DFT results

LDA gives a neutral S vacancy (V_S) (site 1 of 3) in Cd2Mg2S3Se (R3m, #160) (32-atom cell, from the pure elements) (remark: doubtful: it includes the strain energy of another functional's geometry) a formation energy of 3.69 eV.
r2SCAN gives a neutral Ca-on-Y antisite (Ca_Y) in Pt2YCa (P4/mmm, #123) (32-atom cell) a mean outward shift of the defect site's first shell of neighbours of 0.066 Å and a largest shift of a host atom of 0.067 Å.
r2SCAN gives MnCo2Ge (Fm-3m) a density of states within about 0.4 eV of the Fermi level of 0.360 states/eV per atom, a spin polarisation near the Fermi level of 63.24 % and a largest spin moment on one atom of 3.226 μB. When it is measured, the ordered moment is 3.25 μB (for Mn, XMCD).
PET-OMat-S (machine-learned potential) predicts that ZnCd3Se3Te (Cm, #8) has a volume of 29.8 Å³ per atom.
PBEsol predicts that a neutral Ca-on-Ir antisite in BaCaIr2N2 (P-4m2) (24-atom cell) has a density of states within about 0.4 eV of the Fermi level of 0.370 states/eV per atom.
PBEsol predicts that Au2Ni7 (P-31m, #162) has a density of states within about 0.4 eV of the Fermi level of 1.472 states/eV per atom, a spin polarisation near the Fermi level of -63.55 % and a largest spin moment on one atom of 0.655 μB.
N12 predicts that ZnRu2V (Fm-3m, #225) has a density of states within about 0.4 eV of the Fermi level of 0.846 states/eV per atom.
PET-OMAD-S (machine-learned potential) gives PtTiGe2 (Pmc21, #26) (remark: doubtful: it relaxed to a cell whose proportions differ from the given one's by over 8%) a volume of 16.1 Å³ per atom.
r²SCAN-L predicts that Se incorporated on the S sublattice (Se_S) in Ag3GeS4 (I-42m, #121) (1 in 16) has a density of states within about 0.4 eV of the Fermi level of 0.552 states/eV per atom.
PBEsol predicts that InNO2 (P3121) has an electron effective mass of 0.59 electron masses.
HLE16 predicts that a neutral P vacancy (V_P) (next to 4 In) in GaIn3P3As (Amm2, #38) (32-atom cell) (remark: doubtful: the moment doesn't fit the electron count, so bands are partly filled on this k-mesh) has a net spin moment of the cell of 0.877 μB and a largest spin moment on one atom of 0.139 μB.
PBEsol+DMFT predicts that Al5Ni2Co2Rh (P4/mmm, #123) has a largest lasting moment of a d shell in the paramagnet of 0.262 μB, a largest instantaneous moment of a d shell of 1.334 μB and a mass enhancement of the quasiparticles of 1.393.